Simulation summary

Formula & Space group & System & Method & Remark & Result & experimental value \\
\hline
orthorhombic Ir$_2$Co$_3$Rh & Pmm2 & - & MACE-MPA-0 (machine-learned potential) & - & volume 12.9 Å³ per atom & - \\
tetragonal Ti$_2$NbAl$_5$ & I4/mmm & - & DFT (PBEsol) & - & volume 15.7 Å³ per atom & - \\
V5Ru4Pt & P4/mmm & on the lattice of V5Ru4Co & LAK & - & magnetic moment 0.59 μB per atom & - \\
orthorhombic CaSc$_2$O$_4$ & Pnma & 5 GPa & PET-MAD-S 1.6 (machine-learned potential) & - & volume 11.4 Å³ per atom & CaSc2O4 (Pnma) at ambient pressure: volume 12.20 Å³/atom (diffraction) \\
monoclinic Sr$_2$YBiO$_2$Te$_3$ & Cm & biaxially strained by +2.4% in the (001) plane & DFT (PBEsol) & doubtful & hole mass (harmonic mean over directions) 0.591 m_e & - \\
LaCoAl6 & P4/mmm & - & HSE03 & - & elastic constant C33 164.4 GPa; elastic constant C44 54.14 GPa; Poisson's ratio (Hill average) 0.246; longitudinal speed of sound in a polycrystal 6.378 km/s; transverse speed of sound in a polycrystal 3.702 km/s; elastic Debye temperature 462.7 K & - \\
TiIr4Ge3 & I4/mmm & - & r2SCAN meta-GGA & - & density 14.70 g/cm³; mean distance to the nearest neighbour 2.664 Å; lattice constant a 4.520 Å; lattice constant c 11.44 Å; mean distance from the Ir site to its 8 nearest neighbours 2.674 Å & - \\
trigonal MgInCoCl$_6$ & P312 & - & r2SCAN meta-GGA & - & volume 25.0 Å³ per atom & - \\
tetragonal MnCoZrSi$_2$ & I$\bar{4}$m2 & - & DFT-LDA & doubtful & formation energy -0.74 eV per atom & - \\
tetragonal Ir$_2$CoAl$_4$ & P4/mmm & lattice parameters set to Cu$_2$CoAl$_4$ values & MS1 & - & magnetic moment 0.07 μB per atom & - \\
YTaN2O & P4mm & at 10 GPa & HSE12s+SOC & - & elastic constant C13 149.4 GPa; elastic constant C33 252.6 GPa; elastic constant C44 43.06 GPa; Poisson's ratio (Hill average) 0.340; longitudinal speed of sound in a polycrystal 6.087 km/s; transverse speed of sound in a polycrystal 2.994 km/s & - \\
CsAgS3 & C2/c & -1% biaxial strain in the (001) plane & HSE06 hybrid DFT & - & theoretical band gap 2.44 eV & - \\